CaCoO$_7$P$_2$ in P-1 (300 K) was studied in r²SCAN+U, where its cubic forces at classical thermal displacements percent of harmonic equals 13, its four phonon percent of heat carrying phonons scattering equals 15 and its tunnelling percent of conductivity equals 29. ordered WSe$_{0.5}$S$_{1.5}$ in P-6m2 (300 K) was studied in r²SCAN+rVV10, where its cubic forces at classical thermal displacements percent of harmonic equals 12, its four phonon percent of heat carrying phonons scattering equals 4 and its tunnelling percent of conductivity equals 0.00. Within r²SCAN+U and HSE06, TlCoF3 in Pm-3m is found to have a strongest infrared line of 190 cm-1, a strongest infrared line's intensity of 658 km/mol, a total infrared intensity of 1308 km/mol and a highest polar longitudinal frequency of 446 cm-1. Within r²SCAN + spin-orbit coupling, AgCuIn$_2$S$_4$ in I-42m (remark: The undoped crystal's own electrons and holes change the coefficient by 10 μV/K or more up to 10¹⁹ per cm³ at 600 K and up to 10²⁰ at 900 K, and the second set's often at heavier doping and lower temperature too. Those values, of which some even have their sign reversed, hang on the gap, and on giving electrons and holes the same relaxation time. r2SCAN usually makes a gap too narrow. HSE06 gives these bands a gap of 1.09 eV) is found to have a undoped carriers of each sign (300 K) of 1.8e+16 per cm³, a undoped carriers of each sign (600 K) of 1.1e+18 per cm³ and a undoped carriers of each sign (900 K) of 6.1e+18 per cm³. FeO$_6$RhSr$_3$ in R-3c was studied in r²SCAN+U and HSE06, where its highest polar longitudinal frequency equals 640 cm-1. 1T-nickel ditelluride was studied in r2SCAN meta-GGA, where its electron phonon coupling lambda equals 0.47, its three lowest branches share of lambda equals 56 %, its superconducting temperature equals 0.51 K, its superconducting temperature anisotropic equals 0.65 K, its superconducting temperature by McMillan's formula equals 0.61 K and its superconducting temperature by Allen and Dynes formula equals 0.62 K. Within r²SCAN+rVV10, thallous carbonate (Tl$_2$CO$_3$) in C2/m (remark: without LO-TO splitting) is found to have a top optical phonon of 1415 cm-1. Sr3Sc4O9 in R3 was studied in r2SCAN meta-GGA, where its refractive indices for light polarised (across c) equals 1.987 and its refractive indices for light polarised (along c) equals 2.033. Within r2SCAN meta-GGA, A-site-ordered spinel Cr$_4$CuGaS$_8$ is found to have a highest phonon frequency of 398 cm-1, a mean phonon frequency of 251 cm-1, a Debye temperature of the mean phonon frequency of 481 K, a widest phonon gap of 0 cm-1, a zero point energy of 46.7 meV/atom and an isochoric specific heat at 298 K of 0.511 J/(g K). GeHfNi in F-43m was studied in r2SCAN meta-GGA (remark: signs depend on the cell's orientation), where its electrons' part of the Pockels coefficient (r41) equals 1.86 pm/V. Within r2SCAN meta-GGA, O$_{14}$Tl$_3$V$_5$ in P31m is found to have an electron Frohlich coupling of 4.87, an electron polaron binding of 246 meV, a hole Frohlich coupling of 4.90, a hole polaron binding of 287 meV and a mean longitudinal polar phonon of 52 meV. Mobile electrons in BiCaCuS$_3$ in P2$_1$/m was studied in r²SCAN + spin-orbit coupling (remark: The undoped crystal's own electrons and holes change the coefficient by 10 μV/K or more up to 10¹⁸ per cm³ at 600 K and up to 10¹⁹ at 900 K, and the second set's often at heavier doping and lower temperature too. Those values hang on the gap, and on giving electrons and holes the same relaxation time. r2SCAN usually makes a gap too narrow. HSE06 gives these bands a gap of 1.22 eV), where its highest power factor over relaxation time (300 K) equals 6.5 ×10¹⁰ W/(m K² s), its highest power factor over relaxation time (600 K) equals 11 ×10¹⁰ W/(m K² s) and its highest power factor over relaxation time (900 K) equals 15 ×10¹⁰ W/(m K² s). Within r²SCAN+rVV10, AgAlMg$_2$Te$_4$ in I-42m is found to have a rms displacement along one axis at 0 K (Ag) of 0.054 Å, a rms displacement along one axis at 0 K (Mg) of 0.064 Å, a rms displacement along one axis at 0 K (Al) of 0.055 Å and a rms displacement along one axis at 0 K (Te) of 0.043 Å. BaIn2F8 in C2/m was studied in r2SCAN meta-GGA, where its rms displacement at 298 K (F, a) equals 0.105 Å, its rms displacement at 298 K (F, b) equals 0.097 Å and its rms displacement at 298 K (F, c) equals 0.100 Å. Within r2SCAN meta-GGA, rubidium barium phosphate (RbBaPO$_4$) in Pnma (300 K) is found to have a median free path (heat carriers) of 9.9 nm, a median speed (heat carriers) of 2.1 km/s and a median lifetime (heat carriers) of 4.3 ps. Within r2SCAN meta-GGA, Ag$_2$GeS$_4$Si in Pmn2$_1$ is found to have a strongest Raman line of 68 cm-1, a strongest Raman line percent of area of 23, a strongest Raman line efficiency of 3100 ×10⁻⁹ per cm per sr, a total Raman efficiency of 13000 ×10⁻⁹ per cm per sr and a mean electronic permittivity of 7.30. Holes in delafossite AgLuO$_2$ in R-3m was studied in r²SCAN + spin-orbit coupling, where its Seebeck coefficient at 600 K (doping 1e+18 per cm³) equals 766 μV/K, its Seebeck coefficient at 600 K (doping 1e+19 per cm³) equals 568 μV/K, its Seebeck coefficient at 600 K (doping 1e+20 per cm³) equals 370 μV/K and its Seebeck coefficient at 600 K (doping 1e+21 per cm³) equals 184 μV/K. AgBaLaSeTe$_2$ in Cmcm was studied in r²SCAN+rVV10, where its rms displacement along one axis at 298 K (Ag) equals 0.131 Å, its rms displacement along one axis at 298 K (Ba) equals 0.112 Å, its rms displacement along one axis at 298 K (La) equals 0.095 Å, its rms displacement along one axis at 298 K (Te) equals 0.103 Å and its rms displacement along one axis at 298 K (Se) equals 0.100 Å. Within r²SCAN+U and HSE06, InMnO$_6$Ta in P4$_2$nm is found to have a strongest infrared line of 434 cm-1, a strongest infrared line's intensity of 2732 km/mol, a total infrared intensity of 12481 km/mol and a highest polar longitudinal frequency of 809 cm-1. germanium(IV) sulfate (Ge(SO$_4$)$_2$) in C2/c was studied in r²SCAN+rVV10, where its vibrational free energy (50 K) equals 99 meV/atom, its vibrational free energy (100 K) equals 97 meV/atom, its vibrational free energy (200 K) equals 89 meV/atom, its vibrational free energy (298 K) equals 76 meV/atom, its vibrational free energy (600 K) equals 5 meV/atom and its vibrational free energy (1000 K) equals -140 meV/atom. CrN$_4$Zn$_3$ in Pmn2$_1$ was studied in r2SCAN meta-GGA, where its elastic constant (C44) equals 60.8 GPa, its elastic constant (C55) equals 63.3 GPa and its elastic constant (C66) equals 63.2 GPa. Within HSE06 hybrid DFT, wurtzite gallium antimonide is found to have an electronic permittivity of 12.9, a refractive index of 3.59, a birefringence of 0.094, a reflectance below the gap of 0.318 and an electronic polarisability of 10.8 Å³ per formula unit. In the lab, GaSb (F-43m) shows a refractive index of 3.9. In the lab, GaSb (cubic, F-43m) shows an electronic permittivity of 14.44 (298 K). lonsdaleite silicon was studied in r2SCAN meta-GGA, where its volume equals 20 Å³/atom. Experiment gives Si (Fd-3m) a volume of 20.02 Å³/atom (diffraction). Within r2SCAN meta-GGA, FHoSe in Pnma (300 K) is found to have a frequency below which heat is carried in 100 nm grains (50%) of 58 cm-1 and a frequency below which heat is carried in 100 nm grains (90%) of 144 cm-1.